Simulation summary

Cs<sub>2</sub>Sr<sub>2</sub>PBi in No. 99, (100) biaxial strain, ε = +3% by mBEEF → strain-induced change in total energy 8.354 meV per atom, half-trace of the in-plane stress tensor (compression negative) 1.003 GPa
BaTiNb<sub>2</sub>O<sub>8</sub> in No. 164 by PET-OMAD-S (machine-learned potential) → V/N 17 Å³/atom
MgBi<sub>2</sub>O<sub>6</sub> in No. 162 by r2SCAN → enthalpy of formation -1.3 eV/atom
CsNa2TaS4 in I-42m by LDA → m<sub>e</sub>* 0.95 m0
MgHgS<sub>2</sub> in No. 160 by PET-OMAD-S+D3(BJ) (machine-learned potential) → G<sub>Hill</sub> 13.89 GPa, Young's modulus E in the Hill approximation 38.75 GPa, second-order elastic constant C<sub>11</sub> 86.94 GPa, second-order elastic constant C<sub>12</sub> 54.47 GPa, second-order elastic constant C<sub>13</sub> 46.65 GPa, second-order elastic constant C<sub>33</sub> 84.29 GPa
Ba<sub>2</sub>TlInBr<sub>5</sub>Cl in No. 1, keeping the Sr<sub>2</sub>TlInBr<sub>5</sub>Cl lattice by HSE06 → calculated electronic band gap 3.9 eV
perovskite Ti<sub>3</sub>AlN by HSE06 → V/N 14 Å³/atom
SrAg<sub>2</sub>S<sub>2</sub> in No. 164 by M08-SO → calculated electronic band gap 3.7 eV
YSc2InN4 in Cmmm by WC → V/N 12 Å³/atom
magnesium iodide in No. 166 by r²SCAN+D4+SOC → V/N 35 Å³/atom; vs measured: MgI2 (P-3m1): volume 34.18 Å³/atom (150 K, diffraction)
calcium metatantalate in No. 123 by PBEsol → G<sub>Hill</sub> 96.02 GPa, Young's modulus E in the Hill approximation 250.3 GPa, second-order elastic constant C<sub>11</sub> 449.7 GPa, second-order elastic constant C<sub>12</sub> 58.07 GPa, second-order elastic constant C<sub>13</sub> 106.9 GPa
SrZn<sub>2</sub>InSi in No. 107 by HSE06 → DOS within ~0.2 eV of E<sub>F</sub> 0.184 states/eV per atom
In<sub>3</sub>Au<sub>6</sub>BiSb<sub>2</sub> in No. 1 by PBEsol → enthalpy of formation -0.1 eV/atom
defect chalcopyrite manganese gallium selenide by PET-OMat-S (machine-learned potential) (remark: without LO-TO splitting) → highest phonon wavenumber at q = 0 (without LO–TO splitting) 231 cm-1; vs measured: highest zone-centre phonon 255.3 cm⁻¹ (single crystal, 295 K, polarised Raman)
Ba<sub>5</sub>Se<sub>4</sub>Te in No. 71 by HSE06 → calculated min. direct gap 2.574 eV
Zr<sub>4</sub>C<sub>5</sub> in No. 87 by PBEsol → V/N 14 Å³/atom
Ca<sub>2</sub>VO<sub>3</sub> in No. 71 by r²SCAN+D3(BJ) → maximum local spin moment 2.320 Bohr magnetons
beta-krypton difluoride, P = 2 GPa by r²SCAN+rVV10 → a-axis lattice constant 4.375 Å, c-axis lattice parameter 5.520 Å, density 3.829 g/cm3, average distance from each atom to its closest neighbor 1.891 Å, shortest bond length from Kr to its first coordination sphere 1.891 Å, longest Kr–X distance (X = first-shell neighbor) 1.891 Å; vs measured: KrF2 (P42/mnm) at ambient pressure: a = 4.585, c = 5.827 Å (193 K); KrF2 (solid) at ambient pressure: density 3.24 g/cm³
Cr5Ta in P6/mmm by OFR2 → V/N 13 Å³/atom
K<sub>2</sub>Li<sub>4</sub>BiSb in No. 25 by PET-MAD-S 1.6 (machine-learned potential) (remark: without LO-TO splitting) → highest phonon wavenumber at q = 0 (without LO–TO splitting) 380 cm-1
Hg<sub>2</sub>STe in No. 115, (001) biaxial strain, ε = +2% by r2SCAN → a-axis lattice constant 4.522 Å, c-axis lattice parameter 6.037 Å, density 7.544 g/cm3, average distance from each atom to its closest neighbor 2.675 Å, shortest bond length from Hg to its first coordination sphere 2.628 Å, longest Hg–X distance (X = first-shell neighbor) 2.816 Å
ZnSb<sub>2</sub> in No. 98 by PBEsol (remark: without LO-TO splitting) → highest phonon wavenumber at q = 0 (without LO–TO splitting) 166 cm-1
YSc<sub>3</sub>In<sub>2</sub>N<sub>6</sub> in No. 156 by LDA → m<sub>h</sub>* (harmonic average over directions) 0.411 m0
B<sub>2</sub>NAs in No. 31 by HSEsol → calculated electronic band gap 0.4 eV
Ca<sub>4</sub>BiS<sub>2</sub>I in No. 139 by PBEsol → m<sub>e</sub>* 0.28 m0
ZrV2S3Se3 in P3m1 by HSE06+D3(BJ) → enthalpy of formation -1.1 eV/atom
Ga<sub>4</sub>Al<sub>2</sub>N<sub>4</sub>SbP in No. 8 by PET-OMat-S (machine-learned potential) → enthalpy of formation -0.3 eV/atom
ZrPt5 in Cmmm by PBEsol → V/N 16 Å³/atom
CdGa<sub>4</sub>Bi<sub>4</sub>Se in No. 160 by PET-OMAD-S (machine-learned potential) → enthalpy of formation -0.1 eV/atom
Mg<sub>2</sub>TaN<sub>3</sub> in No. 15 by PET-MAD-S 1.6+D3(BJ) (machine-learned potential) → G<sub>Hill</sub> 80.32 GPa, Young's modulus E in the Hill approximation 203.2 GPa, VRH Poisson's ratio 0.265, speed of sound (longitudinal, polycrystalline) 6.369 km/s, polycrystalline shear wave velocity 3.600 km/s, elastic-constant Debye temperature T<sub>D</sub> 518.9 K
BaNiSe<sub>3</sub> in No. 194 by r2SCAN → V/N 25 Å³/atom
ZrSn<sub>2</sub>S<sub>3</sub>Se<sub>3</sub> in No. 156 by r2SCAN → m<sub>e</sub>* 0.51 m0